formula & space group & system & lab value & theory & remark & highest optical phonon frequency at Γ [cm-1] \\
\hline
rubidium selenide (Rb2Se) & Fm-3m & at the lattice parameters of Rb2S & - & SevenNet-0 (machine-learned potential) & without LO-TO splitting & 96 \\
S4Ta & P4/mcc & - & - & PET-OMAD-S (machine-learned potential) & without LO-TO splitting & 385 \\
cubic antiperovskite NPSr3 & - & - & - & GGA-PBEsol & without LO-TO splitting & 281 \\
trinickel aluminide (Ni3Al) & Pm-3m & at the lattice parameters of Ni3Sb & - & GGA-PBEsol & without LO-TO splitting & 252 \\
WC-type molybdenum monocarbide & - & - & - & GGA-PBEsol & without LO-TO splitting & 615 \\
B2 AuCd & - & +1.6% equibiaxial strain in (001) & - & GGA-PBEsol & without LO-TO splitting & 126 \\
CGe5Sn2 & P3m1 & - & - & GFN1-xTB (tight binding) & without LO-TO splitting & 617 \\
wurtzite indium nitride & P6_3mc & shear strain of +2.4% between the [0001] and [1-100] directions & InN (F-43m): highest zone-centre phonon 457 cm⁻¹ (film, Raman scattering) & GFN1-xTB (tight binding) & without LO-TO splitting & 432 \\
Mg2N4SiSn & I-4 & -1.6% axial strain in the [001] direction & - & GGA-PBE & without LO-TO splitting & 752 \\
MoNbSi2 & R-3m & - & - & PET-OMat-S (machine-learned potential) & without LO-TO splitting & 351 \\
MnCo2Ge & Fm-3m & - & - & SevenNet-0 (machine-learned potential) & without LO-TO splitting & 203 \\
AgLi2 & P6/mmm & - & - & PET-MAD-S 1.6 (machine-learned potential) & without LO-TO splitting & 398 \\
Al2Mg & P-3m1 & at the lattice parameters of CdAl2 & - & PET-OMat-S (machine-learned potential) & without LO-TO splitting & 211 \\
NbS8Sn3 & R-3m & - & - & GGA-PBE & without LO-TO splitting & 328 \\
CoIn2Li4Zn & R3m & - & - & MACE-MPA-0 (machine-learned potential) & without LO-TO splitting & 370 \\
AuPb4Rh & I422 & - & - & PET-OMat-S (machine-learned potential) & without LO-TO splitting & 131 \\
tetragonal lithium indium oxide & - & +2.4% equibiaxial strain in (001) & - & GGA-PBEsol & without LO-TO splitting & 502 \\
magnesium metagermanate (MgGeO3) & C2/m & - & MgGeO3 (R-3): highest zone-centre phonon 722 cm⁻¹ (powder, Raman and infrared spectroscopy) & GGA-PBE & without LO-TO splitting & 808 \\
gallium selenide (GaSe) & - & 2D sheet, ε_biax = +1.2% in plane & - & AM05 & without LO-TO splitting & 299 \\
Na2As2SnS6 & P-3 & - & - & GGA-PBEsol & without LO-TO splitting & 375 \\
α-germanium telluride & R3m & +1% axial strain in the [11-20] direction & unstrained GeTe (rhombohedral ferroelectric, R3m): highest zone-centre phonon 127 cm⁻¹ (Raman scattering) & DFT-LDA & without LO-TO splitting & 133 \\
ordered Si0.5Ge0.25Sn0.25 & P3m1 & -1% equibiaxial strain in (0001) & - & GFN1-xTB (tight binding) & without LO-TO splitting & 372 \\
Rb2CaH2Cl2 & P4/mmm & on the lattice of K2CaH2Cl2 & - & SevenNet-l3i5+D3(BJ) (machine-learned potential) & without LO-TO splitting & 1179 \\
cubic strontium titanate & Pm-3m & uniaxial [001] strain of +2%, laterally clamped & unstrained SrTiO3 (cubic perovskite, Pm-3m): highest zone-centre phonon 546 cm⁻¹ (earlier experimental reports) & PET-OMAD-S (machine-learned potential) & without LO-TO splitting & 508 \\
Al4AsP2Sb & Pmm2 & -3% equibiaxial strain in (010) & - & GFN1-xTB (tight binding) & without LO-TO splitting & 434 \\
rock-salt tin monophosphide & Fm-3m & uniaxial [001] strain of -4.5%, laterally clamped & - & GGA-PBEsol & without LO-TO splitting & 253 \\
CuNiZn2 & Pmmm & - & - & PET-OMat-S (machine-learned potential) & without LO-TO splitting & 234 \\
CdPdPtSb & P3m1 & - & - & PET-MAD-S 1.6 (machine-learned potential) & without LO-TO splitting & 178 \\
TaRhCo2 & P4/mmm & - & - & GGA-PBEsol & without LO-TO splitting & 259 \\
Al4CdO8Zn & F-43m & - & - & MACE-MPA-0 (machine-learned potential) & without LO-TO splitting & 787 \\
As3Ga2In2Sb & Cm & - & - & DFT-LDA & without LO-TO splitting & 258 \\
rock-salt calcium sulfide & - & -1% axial strain in the [001] direction & unstrained CaS (Fm-3m): highest zone-centre phonon 232 cm⁻¹ (infrared spectroscopy) & GGA-PBE & without LO-TO splitting & 233 \\